Simulation summary

Compound & Space group & Case & Method & Remark & Result & experimental value \\
\hline
TaSSe & - & sheet & MACE-MPA-0 (machine-learned potential) & - & average in-plane Young's modulus Y$_{2D}$ 69.60 N/m & - \\
MnNBr & P-6m2 & at 4 GPa & r2SCAN+rVV10 & not the ground state & largest local magnetic moment (spin contribution) 4.378 Bohr magnetons & - \\
TaCrP8 & C2 & - & PBE & doubtful: it includes the strain energy of another functional's geometry & formation energy -0.29 eV atom⁻¹ & - \\
Fe1 O6 Ru1 Ti2 & R3 & external pressure of 4.5 GPa & PBEsol & - & V/N 9.4 Å^3/atom & - \\
Pb6Se5Te & P3m1 & - & r2SCAN & - & elastic modulus C$_{44}$ 10.86 GPa & - \\
Sr2ZrVS6 & P-3m1 & at 4.5 GPa & PBEsol & - & V/N 19.9 Å^3/atom & - \\
Se1 Te1 Ti1 & - & ultrathin sheet & HSE06 & doubtful: this k-mesh is coarse for a metal & E$_{vac}$ − E$_F$ 4.83 eV & - \\
Cu1 Pt1 & P4/mmm & external pressure of 1.5 GPa & LDA & - & average electron speed at the Fermi level 4.036 10⁵ m/s & - \\
ZrCu2Ag & Fm-3m & - & MACE-MPA-0 (machine-learned potential) & - & formation energy -0.08 eV atom⁻¹ & - \\
NaLi2H3 & P-3m1 & +2% uniaxial strain along [11-20] & PBE+D4 & - & orientationally averaged electronic relative permittivity ε$_r$,∞ 3.703 & - \\
cubic perovskite SrCoO$_3$ & - & -1% isotropic strain within the (001) plane & PBEsol & - & total magnetic moment per atom 0.48 μ_B/atom & SrCoO3 (Pm-3m): net moment = 0.5 μB/atom (on a bulk sample) \\
V1 W1 Zr1 & Imma & -1% isotropic strain within the (001) plane & PBE & - & electronic DOS in a window of about ±0.2 eV centered on the Fermi energy 1.172 states/eV per atom; E$_{strain}$ 2.343 meV atom⁻¹; ⟨σ$_∥$⟩ (tension positive) -2.178 GPa & - \\
Cr1 H2 Sc1 & Pmmm & under uniaxial strain of +1% in the [001] direction & PBEsol & - & a-axis length 2.968 Å; unit cell dimension b 3.167 Å; lattice parameter c 4.275 Å; mass per unit volume 4.091 g/cm^3; mean nearest-neighbour distance 1.814 Å; smallest first-neighbour distance of hydrogen 1.758 Å & - \\
ordered Mg$_{0.2}$Zn$_{0.8}$Te & R3m & - & MACE-MPA-0+D3(BJ) (machine-learned potential) & - & elastic modulus C$_{44}$ 14.49 GPa & - \\
GeSiO4 & Cmmm & - & MACE-MPA-0 (machine-learned potential) & - & V/N 8.9 Å^3/atom & - \\
TiMoN2 & P-6m2 & at 3 GPa & PBE & - & volume change -0.960 % & - \\
Ga6 In2 S3 Se5 & P3m1 & under uniaxial strain of +1.6% in the [11$\bar{2}$0] direction & PBE+D3(BJ) & - & V/N 24.7 Å^3/atom & - \\
ordered Si$_{0.5}$Sn$_{0.5}$ & P$\bar{3}$m1 & - & r2SCAN+rVV10 & - & computed band gap 0.00 eV & - \\
NiPt2 & Fm-3m & - & PBEsol & - & total magnetic moment per atom 0.54 μ_B/atom & - \\
Mo1 O8 Pb2 W1 & I$\bar{4}$ & under uniaxial strain of -3% in the [110] direction & PBEsol & doubtful & orientationally averaged effective hole mass (harmonic average) 1.279 m₀ & - \\
zinc-blende BeS & - & under uniaxial strain of -1% in the [001] direction & PBE & - & V/N 14.4 Å^3/atom & - \\
Fe1 Mn1 Ni5 Pd1 & Amm2 & - & AM05 & - & electronic DOS in a window of about ±0.2 eV centered on the Fermi energy 0.745 states/eV per atom; spin polarisation near the Fermi level -43.27 %; largest local magnetic moment (spin contribution) 3.293 Bohr magnetons & - \\
Ni1 Te1 & P6$_3$/mmc & cell parameters taken from TiTe & PBEsol & - & largest local magnetic moment (spin contribution) 0.000 Bohr magnetons & - \\
B8 Fe1 Mo1 & C2/m & - & PBE & - & formation energy -0.14 eV atom⁻¹ & - \\
I2 Lu1 Nb1 P2 & Pm & - & LDA & - & orientationally averaged effective hole mass (harmonic average) 0.895 m₀ & - \\
FeOCl-type ZrNBr & - & - & PBE+D3(BJ) & - & mass per unit volume 4.793 g/cm^3; mean nearest-neighbour distance 2.345 Å; a-axis length 3.603 Å; unit cell dimension b 4.109 Å; lattice parameter c 8.666 Å; mean Br-site bond distance (CN = 2) 2.756 Å & a = 3.581, b = 4.116, c = 8.701 Å (diffraction, on the paper's own axes) \\
cubic RbMnF$_3$ & - & - & r2SCAN & doubtful: it includes the strain energy of another functional's geometry & formation energy -3.03 eV atom⁻¹ & - \\
Ba1 O9 Sr2 Ti3 & Cmmm & - & PBEsol & - & computed band gap 1.75 eV & - \\
2H-GaS & - & initial symmetry P63/mmc & r2SCAN+rVV10 & - & V/N 21.6 Å^3/atom & volume = 21.57 Å³/atom (diffraction) \\
Al5 As6 Ga2 In1 Sb2 & Pm & - & PBEsol & - & formation energy -0.28 eV atom⁻¹ & - \\
Cu2 S1 & Pn$\bar{3}$m & -3% isotropic strain within the (001) plane & r2SCAN+D4 & - & computed band gap 1.38 eV & unstrained Cu2 S1 (phase not stated): band gap = 1.2 eV (0 K) \\
Bi2 Mn1 S4 & - & ultrathin sheet & HSE06 & - & ionization potential (IP) 6.24 eV & - \\